Computed values

According to DFT-HSE06, the (11-20) surface of NaAgClBr in R3m (4.1 Å film) has a calculated minimum direct band gap of 4.379 eV.
According to DFT-PBEsol, 4H diamond (carbon) in P63/mmc has a calculated minimum direct band gap of 5.267 eV. When C (diamond, Fd-3m) is measured, the smallest direct gap is 7.5 eV (approximate).
According to revPBE, a neutral V_Si center in α-cristobalite silica (24-atom cell, O-rich growth conditions) (remark: doubtful: it includes the strain energy of another functional's geometry) has an E_f of 7.28 eV.
At the revTPSS level, CdAlInO4 in Imma (remark: doubtful: it includes the strain energy of another functional's geometry) shows a ΔH_mix relative to CdIn2O4 (Fd-3m) and CdAl2O4 (Fd-3m) of 31.53 meV atom⁻¹.
At the HSE06@PBE level, an ultrathin sheet of BiSb3Se3Te3 in Cm (number of layers: 1) shows a calculated bandgap energy of 1.20 eV.
At the DFT-PBE level, MgZn3O4 in Pm-3m shows an ω_max(Γ) of the simulation cell of 455.8 cm^-1 and a ΔH_mix relative to MgO (Fm-3m) and ZnO (Fm-3m) of -4.057 meV atom⁻¹.
According to DFT-PBEsol, a neutral V_Ti center in TiTaAl4 in Amm2 (36-atom host supercell) has a density of states N(E) averaged over approximately EF ± 0.4 eV of 0.437 states/eV per atom.
At the DFT-PBE level, the (010) surface of BaSeS in Cc (7.4 Å film) shows an E_vac − E_CBM of 2.70 eV.
According to rev-vdW-DF2, an ultrathin sheet of thallium iodide in Cmcm (2-layer) has a VBM depth below vacuum of 5.27 eV. Experimentally, TlI (Cmcm) has an ionisation energy of 5.6 eV (photoelectric emission).
According to HSE06@PBE, an Al_Ga center (site 2 of 8) in Ga8Se7S in Cm (1 of 16 replaced) has a calculated largest energy gap near the Fermi level of 1.678 eV and a calculated HOMO-LUMO energy gap ΔEHL of 1.678 eV.
According to DFT-HSE06, an As_P center in MgCdPI in P3m1 (-1% biaxial strain in the (0001) plane (indexed on the ordered cell), 1 in 9) has a calculated largest energy gap near the Fermi level of 1.092 eV and a calculated HOMO-LUMO energy gap ΔEHL of 1.092 eV.
At the mBJ level, a F_O center (next to 3 Mg and 3 Zn) in Mg3ZnO4 in R-3m (1 of 16 replaced) (remark: doubtful) shows a total magnetic moment per cell of 0.125 Bohr magnetons and a largest on-site spin moment of 0.013 Bohr magnetons.
At the DFT-PBE level, NaMnP (100) in P4/nmm (t_film = 9.4 Å) shows a mean nearest-neighbor separation of 2.496 Å, a slab thickness between the outermost nuclei of 7.870 Å and a closest atom–atom distance of 2.254 Å.
At the DFT-PBEsol level, a neutral V_B center in CsBC7 in Amm2 (relative to the pure elements, supercell of 36 atoms) shows an E_f of 6.82 eV.
At the DFT-PBEsol level, CaGaGe in P63/mmc shows a lattice parameter a of 4.221 Å and a lattice parameter c of 16.86 Å. When CaGaGe (P63/mmc) is measured, a = 4.225, c = 17.315 Å (diffraction).
According to r2SCAN+D3(BJ), an ultrathin sheet of Mo2SSe3 in P2/m (number of layers: 1) has an E_f of -0.74 eV atom⁻¹.
According to PBEsol+D3(BJ), Na2Li2TeSe (11-20) in R3m (t_film = 4.7 Å) has a calculated minimum direct band gap of 2.466 eV.
At the DFT-PBE level, the (001) surface of MoGeSi in Cmcm (9.3 Å film) shows a density of states N(E) averaged over approximately EF ± 0.2 eV of 0.616 states/eV per atom.
According to DFT-PBEsol, a Mg_Li center in Li2FeCoO4 in R-3m (1 of 8 replaced) has a calculated HOMO-LUMO energy gap ΔEHL of 0.000 eV.
At the rSCAN level, Sr4TeSe3 in Pm-3m (remark: doubtful: it includes the strain energy of another functional's geometry) shows an E_f of -2.23 eV atom⁻¹.
At the DFT-PBEsol level, ZrTiSi4 (110) in F222 (t_film = 4.3 Å) shows a workfunction of 3.73 eV.
At the DFT-PBE level, the (110) surface of MoCrAl in I4mm (8.7 Å film) (remark: doubtful) shows a density of states N(E) averaged over approximately EF ± 0.2 eV of 0.761 states/eV per atom.
At the DFT-PBEsol level, InGaAl2Sb4 in Pm shows a lattice parameter a of 7.636 Å, a b-axis length of 4.417 Å and a lattice parameter c of 7.647 Å.
At the DFT-r2SCAN level, AuIn2 (110) in Fm-3m (t_film = 11.8 Å) shows a workfunction of 4.36 eV.
At the DFT-PBE level, a Cl_Se center (6-fold site) in a sheet of bismuth selenide (+1% in-plane biaxial strain, 4.76% Cl doping) shows a workfunction of 4.36 eV.
At the DFT-PBE level, magnesium metasilicate (100) in C2/m (t_film = 6.3 Å) shows an E_vac − E_CBM of 2.88 eV.
At the DFT-PBEsol level, a (001)-cut slab of TiAl2 (around 12 angstroms thick, outermost aluminum swapped out for germanium) shows a workfunction of 3.93 eV.
According to DFT-PBE, an ultrathin sheet of Hf3ZrSSe7 in Cm (number of layers: 1) has an E_vac − E_CBM of 5.20 eV.
At the MS2 level, a (111)-cut slab of calcium fluoride (around 9 angstroms thick, outermost fluorine swapped out for chlorine) shows a VBM depth below vacuum of 8.88 eV.
According to DFT-r2SCAN, L12 hafnium trialuminide (111) (t_film = 21.1 Å) (remark: doubtful: it includes the strain energy of another functional's geometry) has a surface energy of 1.07 J m-2.
According to DFT-PBEsol, Si2CGe (11-20) in R3m (t_film = 3.5 Å) has a VBM depth below vacuum of 5.06 eV.
According to DFT (LDA), AlCu (101) in P4/mmm (t_film = 10.7 Å) has a density of states N(E) averaged over approximately EF ± 0.2 eV of 0.236 states/eV per atom.